Calculated properties

compound, symmetry, system, method, volume [Å³/atom], experiment
Mn2SnSi, P-6m2, -, DFT-PBEsol, 15.6, -
Ga5AlN6, P31m, +0.75% biaxial strain in the (0001) plane, PET-OMat-S+D3(BJ) (machine-learned potential), 11.5, -
Co2GeSi, P2_1, -, PET-OMat-S (machine-learned potential), 11.7, -
RhIrO4, Cmmm, at 16 GPa, DFT-PBE, 10.2, -
WMo3, Pmma, -, PET-OMAD-S (machine-learned potential), 15.4, -
half-Heusler LiZnP, -, -, DFT-PBE, 15.9, volume = 16.08 Å³/atom (diffraction)
S, P3121, +1.5% biaxial strain in the (0001) plane, revPBE+D3, 26.2, "unstrained S (Fddd): volume = 26.15 Å³/atom (293 K, diffraction)"
bracewellite (HCrO2), -, -, DFT (LDA), 7.7, HCrO2 (Pmn21): volume = 7.82 Å³/atom (diffraction)
HfSSe, P2/m, -, PBE+D3(BJ), 22.9, -
PtPb, P63/mmc, -, DFT-PBE, 23.0, volume = 21.49 Å³/atom (diffraction)
Ru2Co3Au3, P4mm, +2% uniaxial strain along [100], MACE-MPA-0 (machine-learned potential), 14.6, -
half-Heusler ScNiBi, F-43m, -0.8% biaxial strain in the (001) plane, DFT-PBE, 20.1, -
cubic AlPt3, -, -, MACE-MPA-0 (machine-learned potential), 15.1, -
Ge2C3, R-3m, at 4.5 GPa, GFN1-xTB (tight binding), 10.9, -
Pd6GeSi2, P-6, -0.75% uniaxial strain along [0001], DFT-PBE, 14.8, -
CdSnO2, P21/m, -, DFT (LDA), 16.5, -
Nb2AsP, Cc, -, DFT-r2SCAN, 16.7, -
Zn5S2Se3, I-4m2, +1.5% biaxial strain in the (100) plane, PET-OMAD-S (machine-learned potential), 21.5, -
RhTe2, Pa-3, -, PET-OMat-S (machine-learned potential), 23.1, volume = 22.27 Å³/atom (diffraction)
AgZn2GaO4, P2/m, at 6 GPa, PET-OMat-S (machine-learned potential), 11.3, -
γ-HMnO2, P21/c, -, CHGNet 0.3.0 (machine-learned potential), 9.0, volume = 8.45 Å³/atom (diffraction)
HfNbAlC, P-3m1, -, DFT-r2SCAN, 15.5, -
YSc2N3, P-3m1, at 6 GPa, PET-OMAD-S (machine-learned potential), 11.8, -
CoAl7, Pmmm, +0.5% biaxial strain in the (001) plane, MEAM (force field), 15.3, -
TaMoC2, P4/mmm, -, DFT-r2SCAN, 10.8, -
Mg3Zn3S5Se, P3m1, -, DFT-r2SCAN, 21.7, -
nitratine (NaNO3), R-3c, -0.75% biaxial strain in the (0001) plane, DFT-PBEsol, 12.3, unstrained NaNO3 (R-3c): volume = 12.50 Å³/atom (diffraction)
TaNbC, P3m1, +3% biaxial strain in the (10-10) plane, PET-OMat-S (machine-learned potential), 14.7, -
TiNi, P4/nmm, +3% biaxial strain in the (001) plane, PET-OMAD-S (machine-learned potential), 13.5, unstrained TiNi (P21/m): volume = 13.68 Å³/atom (diffraction)
HgCd3S2Se2, P3m1, +3% biaxial strain in the (0001) plane, SevenNet-l3i5+D3(BJ) (machine-learned potential), 28.0, -
Cu2ZnO4, I41/amd, +2% biaxial strain in the (110) plane, DFT-PBE, 11.9, -
Cs2GeCl6, Fm-3m, -1.5% biaxial strain in the (001) plane, PET-MAD-S 1.6 (machine-learned potential), 30.1, unstrained Cs2GeCl6 (Fm-3m): volume = 29.56 Å³/atom (diffraction)